First-principles data

SnPbS2 (P4/mmm) (+3% shear strain between [110] and [001]) was studied in MACE-MPA-0 (machine-learned potential) (remark: without LO-TO splitting), where its highest phonon wavenumber at q = 0 (without LO–TO splitting) equals 127 1/cm.
LuIn3 (Pm-3m) was studied in r2SCAN (remark: without LO-TO splitting), where its highest phonon wavenumber at q = 0 (without LO–TO splitting) equals 141 1/cm.
Within PET-MAD-S 1.6+D3(BJ) (machine-learned potential), Hf3ZrS6Se2 (Pm) (remark: without LO-TO splitting) is found to have a highest phonon wavenumber at q = 0 (without LO–TO splitting) of 325 1/cm.
Ga2PSb (P-4m2) was studied in LAK (remark: doubtful: the result may have an error that comes from the set-up or the analysis; without LO-TO splitting), where its highest phonon wavenumber at q = 0 (without LO–TO splitting) equals 340 1/cm.
Within MACE-MPA-0 (machine-learned potential), La2NiScO6 (P4/mmm) (remark: without LO-TO splitting) is found to have a highest phonon wavenumber at q = 0 (without LO–TO splitting) of 694 1/cm.
Within PET-OMAD-S (machine-learned potential), In2Sn (Fm-3m) (remark: without LO-TO splitting) is found to have a highest phonon wavenumber at q = 0 (without LO–TO splitting) of 106 1/cm.
Within MACE-MPA-0 (machine-learned potential), Mo2NiCo (P3m1) (remark: without LO-TO splitting) is found to have a highest phonon wavenumber at q = 0 (without LO–TO splitting) of 202 1/cm.
Within PBEsol, CuAu-ordered Ga0.5Al0.5N (P-4m2) (remark: without LO-TO splitting) is found to have a highest phonon wavenumber at q = 0 (without LO–TO splitting) of 688 1/cm.
LaAlO3 (Imma) was studied in PBEsol (remark: without LO-TO splitting), where its highest phonon wavenumber at q = 0 (without LO–TO splitting) equals 755 1/cm.
ordered Si0.5Sn0.5 (P63mc) (+2% uniaxial strain along [1-100], other dimensions held) was studied in PBE (remark: without LO-TO splitting), where its highest phonon wavenumber at q = 0 (without LO–TO splitting) equals 329 1/cm.
Mo3Mn3IrAu (Pm) was studied in PET-OMat-S (machine-learned potential) (remark: without LO-TO splitting), where its highest phonon wavenumber at q = 0 (without LO–TO splitting) equals 257 1/cm.
Within SevenNet-l3i5 (machine-learned potential), Cr2MoO9 (Cmmm) (remark: without LO-TO splitting) is found to have a highest phonon wavenumber at q = 0 (without LO–TO splitting) of 731 1/cm.
Within PBEsol, MgAl (R-3m) (-3% uniaxial strain along [1-100]) (remark: without LO-TO splitting) is found to have a highest phonon wavenumber at q = 0 (without LO–TO splitting) of 305 1/cm.
Ta2RuCu (P4mm) was studied in PET-OMat-S (machine-learned potential) (remark: without LO-TO splitting), where its highest phonon wavenumber at q = 0 (without LO–TO splitting) equals 204 1/cm.
rutile SnO2 (P42/mnm) (-0.8% biaxial strain in the (001) plane) was studied in PBEsol (remark: without LO-TO splitting), where its highest phonon wavenumber at q = 0 (without LO–TO splitting) equals 747 1/cm. Experimentally, unstrained SnO2 (P42/mnm) has a highest zone-centre phonon of 781 cm⁻¹ (Raman).
Hf3VO8 (Immm) was studied in PET-OMat-S (machine-learned potential) (remark: without LO-TO splitting), where its highest phonon wavenumber at q = 0 (without LO–TO splitting) equals 782 1/cm.
Within PET-OMat-S (machine-learned potential), NbWO5 (I4mm) (remark: without LO-TO splitting) is found to have a highest phonon wavenumber at q = 0 (without LO–TO splitting) of 920 1/cm.
CoPt2NiSi4 (Pm) was studied in PET-OMat-S (machine-learned potential) (remark: without LO-TO splitting), where its highest phonon wavenumber at q = 0 (without LO–TO splitting) equals 403 1/cm.
TaP (I41md) (-2.4% uniaxial strain along [100], other dimensions held) was studied in PET-OMAD-S (machine-learned potential) (remark: without LO-TO splitting), where its highest phonon wavenumber at q = 0 (without LO–TO splitting) equals 407 1/cm. When unstrained TaP (I41md) is measured, the highest zone-centre phonon is 411 cm⁻¹ (single crystal, Raman at room temperature).
GaBAs2 (R3m) (+2% biaxial strain in the (10-10) plane, other dimensions held) was studied in PBEsol (remark: without LO-TO splitting), where its highest phonon wavenumber at q = 0 (without LO–TO splitting) equals 609 1/cm.
delta-TiN (+1.8% shear strain between [110] and [001]) was studied in PET-OMAD-S (machine-learned potential) (remark: without LO-TO splitting), where its highest phonon wavenumber at q = 0 (without LO–TO splitting) equals 536 1/cm.
Pb3V2O7 (I4/mmm) was studied in MACE-MPA-0 (machine-learned potential) (remark: without LO-TO splitting), where its highest phonon wavenumber at q = 0 (without LO–TO splitting) equals 498 1/cm.
B2 AuZn (Pm-3m) (-1% biaxial strain in the (001) plane) was studied in PBE (remark: without LO-TO splitting), where its highest phonon wavenumber at q = 0 (without LO–TO splitting) equals 133 1/cm.
Within LDA, a sheet of PbSe (+1% biaxial strain in its plane) (remark: without LO-TO splitting) is found to have a highest phonon wavenumber at q = 0 (without LO–TO splitting) of 180 1/cm.
Within PBEsol, RbSn2AsBr2 (P-6m2) (remark: without LO-TO splitting) is found to have a highest phonon wavenumber at q = 0 (without LO–TO splitting) of 158 1/cm.
ordered Ge0.625Si0.375 (P3m1) (at 2 GPa) was studied in PBE (remark: without LO-TO splitting), where its highest phonon wavenumber at q = 0 (without LO–TO splitting) equals 471 1/cm.
Within SevenNet-0 (machine-learned potential), AgNiF4 (Cmmm) (remark: without LO-TO splitting) is found to have a highest phonon wavenumber at q = 0 (without LO–TO splitting) of 379 1/cm.
Within PET-OMAD-S (machine-learned potential), PtAu (P4/mmm) (+0.5% biaxial strain in the (110) plane) (remark: without LO-TO splitting) is found to have a highest phonon wavenumber at q = 0 (without LO–TO splitting) of 175 1/cm.
Within CHGNet 0.3.0 (machine-learned potential), cubic CsPbF3 (Pm-3m) (remark: without LO-TO splitting) is found to have a highest phonon wavenumber at q = 0 (without LO–TO splitting) of 112 1/cm.
Within PET-OMat-S (machine-learned potential), a two-dimensional crystal of InS (remark: without LO-TO splitting) is found to have a highest phonon wavenumber at q = 0 (without LO–TO splitting) of 274 1/cm.
Within r2SCAN, beta-PtO2 (Pnnm) (-2.4% biaxial strain in the (001) plane) (remark: without LO-TO splitting) is found to have a highest phonon wavenumber at q = 0 (without LO–TO splitting) of 756 1/cm. When unstrained PtO2 (α, P-3m1) is measured, the highest zone-centre phonon is 560 cm⁻¹ (Eg, highest of Raman-active modes only, Raman scattering).
Within PBE, Ga4As3 (R-3m) (remark: without LO-TO splitting) is found to have a highest phonon wavenumber at q = 0 (without LO–TO splitting) of 162 1/cm.